Simulation summary

| formula | space group | case | method | result | experimental value |
|---|---|---|---|---|---|
| Al2CS | P-4m2 | - | QSGW | calculated minimum direct energy gap 2.888 eV | - |
| chalcopyrite InLiS2 | - | - | HSE06 | calculated minimum direct energy gap 3.310 eV | InLiS2 (Pna21): band gap 3.56 eV (298 K) |
| chalcopyrite CdGeP2 | - | ε_[001] = -1.5%, uniaxial | HSE06 | calculated minimum direct energy gap 1.673 eV; elastic strain energy 0.969 meV atom⁻¹; σ (uniaxial, tension positive) -0.901 GPa | unstrained CdGeP2 (I-42d): band gap 1.8 eV |
| high-temperature hexagonal Al2BaO4 | - | - | LDA | calculated minimum direct energy gap 4.015 eV | Al2BaO4 (P63): band gap 5.8 eV (approximate) |
| strontium tin oxide Sr2SnO4 | Cmce | under 10 GPa | HSE06 | calculated minimum direct energy gap 5.482 eV | Sr2SnO4 (Cmce) at ambient pressure: optical gap 4.6 eV (roughly, at an unstated temperature, by optical absorption) |
| FGaMoO4 | P4/nmm | under 12 GPa | GW (G0W0@HSE06) | calculated minimum direct energy gap 6.156 eV | - |
| Li2H6PtO6 | P-3 | - | B1WC | calculated minimum direct energy gap 4.403 eV | - |
| CsGaPH | P3m1 | - | GW (G0W0@HSE06) | calculated minimum direct energy gap 2.804 eV | - |